RuCoB (Fmmm) / DFT-PBE / magnetization M: 0.51 Bohr magnetons per atom
MnCo3 (P4/mmm), +2% biaxial strain in the (001) plane / revPBE / magnetization M: 2.17 Bohr magnetons per atom; vs measured: unstrained Co0.75Mn0.25 (alloy, Fm-3m): saturation moment per atom 0.5 μB (magnetisation)
Ge2VSbTe5 (P3m1), +1.6% biaxial strain in the (0001) plane / revPBE / magnetization M: 0.23 Bohr magnetons per atom
TiRuO4 (P21/c), +2% biaxial strain in the (010) plane / DFT-PBE / magnetization M: 0.09 Bohr magnetons per atom
FeCoB (Fmmm) / DFT-r2SCAN / magnetization M: 1.22 Bohr magnetons per atom
ordered Mn3In0.5Ga0.5C (Fm-3m), spins ferromagnetic / DFT-PBEsol / magnetization M: 0.81 Bohr magnetons per atom
Heusler MnRh2Sn / LAK / magnetization M: 1.26 Bohr magnetons per atom; vs measured: saturation moment per atom 0.775 μB (L21, spontaneous magnetisation at 4.2 or 5 K)
BaPbRu2O6 (P4/mmm) / DFT-PBE / magnetization M: 0.31 Bohr magnetons per atom
ordered CrHf0.5Zr0.5N2 (Cmmm), -3% biaxial strain in the (001) plane / WC / magnetization M: 0.69 Bohr magnetons per atom
NiFe (P4/nmm) / DFT-PBEsol / magnetization M: 1.54 Bohr magnetons per atom; vs measured: NiFe (alloy, Fm-3m): saturation moment per atom 1.64 μB (magnetic induction)
NdRh2As2 (P4/nmm) / WC / magnetization M: 0.69 Bohr magnetons per atom
Co5Ni2SiGe3 (P-6m2), at 3 GPa / DFT-PBEsol / magnetization M: 0.18 Bohr magnetons per atom
V3SSe2Te3, 2D sheet, on the lattice of Pt3SSe2Te3 / DFT-PBEsol / magnetization M: 0.43 Bohr magnetons per atom
H3Cu2O3I (R-3m) / HSE03 (remark: doubtful) / magnetization M: 0.11 Bohr magnetons per atom
cobalt (Co) (Fm-3m) / PW91 / magnetization M: 1.66 Bohr magnetons per atom; vs measured: saturation moment per atom 1.7 μB (fcc, approximate value)
CrFeO3 (R32), +2.25% biaxial strain in the (11-20) plane, other dimensions held / DFT-PBE / magnetization M: 0.00 Bohr magnetons per atom
NiAlF5 (C2/m), -0.8% biaxial strain in the (001) plane / DFT-PBEsol / magnetization M: 0.00 Bohr magnetons per atom
Cr2PCl (R3m), on the lattice of Mg2PCl / DFT (LDA) (remark: doubtful: it relaxed to a cell whose proportions differ from the given one's by over 8%) / magnetization M: 2.00 Bohr magnetons per atom
Eu2CrMnAs4 (Imm2) / DFT-PBE (remark: doubtful) / magnetization M: 0.07 Bohr magnetons per atom
Li2MnF5 (C2/c) / DFT-r2SCAN / magnetization M: 0.00 Bohr magnetons per atom
spinel GeFe2O4, +2.4% biaxial strain in the (110) plane, other dimensions held / DFT-PBEsol / magnetization M: 1.14 Bohr magnetons per atom
K6Co2O5 (P42/mnm) / PBE+U / magnetization M: 0.00 Bohr magnetons per atom
V2IrNiSi2 (R3m) / DFT-PBEsol / magnetization M: 0.16 Bohr magnetons per atom
VMoS4 (P-6m2), on the lattice of TaMoS4 / DFT-PBE / magnetization M: 0.13 Bohr magnetons per atom